Simulation summary

Task: estimate the HSE12s result for sodalite-type C4A3.
Answer: computed band gap Eg 5.83 eV

Task: estimate the HSEsol result for AuPdTi (I4mm) (biaxial ε∥ = -1.5%, (110) plane).
Answer: computed band gap Eg 0.00 eV

Task: estimate the optB88-vdW result for LiGaSSe (Cm).
Answer: computed band gap Eg 0.65 eV

Q: What does TASK give for Ca3PI3 (Pm) (at the lattice parameters of Cd3PI3)?
A: The computed band gap Eg is 2.17 eV.

Q: What does r2SCAN+rVV10 give for ordered Lu2S2Te0.5Se0.5 (C2/m) (at the lattice parameters of Y4S4TeSe)?
A: The computed band gap Eg is 2.25 eV.

Q: What does DFT (LDA) give for β-indium(II) selenide (+1% strain applied along the [11-20] axis)?
A: The computed band gap Eg is 0.15 eV.
When unstrained InSe (P63/mmc) is measured, the band gap is 1.34 eV (single crystal, 17 K, optical absorption edge).

Task: estimate the DFT-HSE06 result for Ru2Ge3 (P-4c2) (+1.5% biaxial strain in the (001) plane).
Answer: computed band gap Eg 0.65 eV
Experimentally, unstrained Ru2Ge3 (high-temperature, P-4c2) has a band gap of 0.34 eV (thermal gap).

Q: What does DFT-HSE06 give for ordered Mg0.4Zn0.6Se0.8Te0.2 (R3m) (under uniaxial strain of -3.6% in the [1-100] direction, other dimensions fixed)?
A: The computed band gap Eg is 1.42 eV.

Task: estimate the HSE12s result for AlZn2CuLa (Imm2).
Answer: computed band gap Eg 0.00 eV

Task: estimate the DFT-HSE06 result for YLi4Ag (F-43m).
Answer: computed band gap Eg 0.00 eV

Q: What does r2SCAN+rVV10 give for InGeS3 (P-31m)?
A: The computed band gap Eg is 1.27 eV.

Q: What does DFT-HSE06 give for HgZnSe2 (Cm) (at 4 GPa)?
A: The computed band gap Eg is 1.06 eV.

Task: estimate the DFT-HSE06 result for MnZn2I6 (P-31m).
Answer: computed band gap Eg 2.77 eV

Q: What does DFT-r2SCAN give for Al3Ga2InAs4Sb2 (Cm)?
A: The computed band gap Eg is 0.52 eV.

Task: estimate the DFT (LDA) result for Ti2Fe3Si (P-3m1).
Answer: computed band gap Eg 0.35 eV

Q: What does r2SCAN+SOC give for Hg3Mg3Se2S4 (Cm)?
A: The computed band gap Eg is 1.29 eV.